Computed values

When a sheet of HfTiS2Se2 (+2% biaxial strain in its plane) is calculated with PW91 (remark: doubtful), the DOS within ~0.2 eV of EF is 0.075 states/eV per atom.
When CaCu5-type lanthanum pentanickel [P6/mmm] is calculated with PBE, the DOS within ~0.2 eV of EF is 0.964 states/eV per atom, the spin polarization ratio near the Fermi energy is -29.28 % and the largest single-site spin moment (m_max) is 0.326 μ_B.
We ran LDA on rhombohedral HgSnSeTe [R3m] and found that its DOS within ~0.2 eV of EF is 0.434 states/eV per atom, its average Fermi velocity is 6.982 10⁵ m/s, its Voigt–Reuss–Hill shear modulus is 18.43 GPa, its polycrystalline Young's modulus (Hill) is 50.24 GPa, its elastic tensor component C11 is 88.02 GPa and its elastic tensor component C12 is 47.20 GPa.
We ran PBEsol on Ta2Nb3C5 [Immm] (remark: doubtful) and found that its DOS within ~0.2 eV of EF is 0.334 states/eV per atom.
When W4HfCN4 [R3m] (on the lattice of Ti4HfCN4) is calculated with r2SCAN, the DOS within ~0.2 eV of EF is 0.500 states/eV per atom.
We ran PBEsol on V3Mn [Cmmm] and found that its DOS within ~0.2 eV of EF is 0.965 states/eV per atom and its average Fermi velocity is 3.697 10⁵ m/s.
When rhombohedral Al4IrPt3 [R3] (+1% axial strain in the [0001] direction) is calculated with revPBE, the DOS within ~0.2 eV of EF is 0.459 states/eV per atom.
When tetragonal AlW [P4/mmm] is calculated with WC, the DOS within ~0.2 eV of EF is 0.568 states/eV per atom and the average Fermi velocity is 7.423 10⁵ m/s.
When WAg [Pm-3m] is calculated with PBEsol+SOC, the DOS within ~0.2 eV of EF is 1.176 states/eV per atom and the average Fermi velocity is 3.574 10⁵ m/s.
When orthorhombic VBiN2F2 [Cmmm] is calculated with revTPSS, the DOS within ~0.2 eV of EF is 0.262 states/eV per atom, the spin polarization ratio near the Fermi energy is -3.10 % and the largest single-site spin moment (m_max) is 1.163 μ_B.
We ran PBE on rhombohedral Al2Cu2Co [R3m] (+2% (0001) biaxial strain, out-of-plane dimension fixed) and found that its DOS within ~0.2 eV of EF is 0.678 states/eV per atom, its spin polarization ratio near the Fermi energy is -35.94 %, its largest single-site spin moment (m_max) is 1.089 μ_B, its total energy per atom referenced to zero strain is 8.041 meV per atom and its average in-plane stress (σxx + σyy)/2 (tensile > 0) is 4.792 GPa.
We ran LAK on monoclinic Zr3HfSi2Ge2 [Pm] and found that its DOS within ~0.2 eV of EF is 0.204 states/eV per atom.
We ran r2SCAN+rVV10 on orthorhombic tin monocarbide [Imm2] and found that its DOS within ~0.2 eV of EF is 0.249 states/eV per atom.
We ran LDA on orthorhombic platinum monosilicide [Pnma] (at a pressure of 12 GPa) and found that its DOS within ~0.2 eV of EF is 0.219 states/eV per atom.
We ran PBE on tetragonal FeMn [P4/mmm] (remark: doubtful: the run may have ended in a false, metastable or unconverged electronic or spin state) and found that its DOS within ~0.2 eV of EF is 1.569 states/eV per atom and its average Fermi velocity is 3.084 10⁵ m/s.
We ran PBE on tetragonal dicobalt boride [I4/mcm] and found that its DOS within ~0.2 eV of EF is 1.001 states/eV per atom, its spin polarization ratio near the Fermi energy is -48.54 % and its largest single-site spin moment (m_max) is 1.076 μ_B. When Co2B (I4/mcm) is measured, the ordered moment is 0.8 μB (tetragonal CuAl2-type, for Co).
When hexagonal dinickel germanide [P63/mmc] (constrained to the Pt2Ge lattice) is calculated with PBE (remark: doubtful: the k-mesh, or the interpolation on it, may be too coarse), the DOS within ~0.2 eV of EF is 0.929 states/eV per atom.
When hexagonal VHf7 [P-6m2] (constrained to the Ti7V lattice) is calculated with PBEsol, the DOS within ~0.2 eV of EF is 0.895 states/eV per atom, the spin polarization ratio near the Fermi energy is 16.39 % and the largest single-site spin moment (m_max) is 0.906 μ_B.
When MnFeCo4Ni2 [P3m1] (+2% biaxial strain in the (0001) plane) is calculated with LDA, the DOS within ~0.2 eV of EF is 1.270 states/eV per atom, the spin polarization ratio near the Fermi energy is -23.68 % and the largest single-site spin moment (m_max) is 2.133 μ_B.
We ran PW91+SOC on a sheet of ordered Hf0.5Ti0.5Se2 (remark: doubtful) and found that its DOS within ~0.2 eV of EF is 0.143 states/eV per atom.
We ran PBEsol on monoclinic TaTi3Si3Ge [Pm] and found that its DOS within ~0.2 eV of EF is 0.556 states/eV per atom.
When tetragonal Ni2EuAs2 [I4/mmm] ((001) biaxial strain, ε = -1.6%) is calculated with PBE (remark: doubtful), the DOS within ~0.2 eV of EF is 0.930 states/eV per atom and the spin polarization ratio near the Fermi energy is 40.94 %.
When ZrSnTe4 [P2/m] (+3% uniaxial strain along [001]) is calculated with LDA, the DOS within ~0.2 eV of EF is 0.491 states/eV per atom.
When rhombohedral Sn2CdCaLi4 [R-3m] is calculated with revPBE, the DOS within ~0.2 eV of EF is 0.270 states/eV per atom.